Calculated properties

Q: What does DFT (PBEsol) give for Ni2Si (Pnma)?
A: The cell volume per atom is 10.6 Å^3/atom.
When it is measured, the volume is 10.92 Å³/atom (diffraction).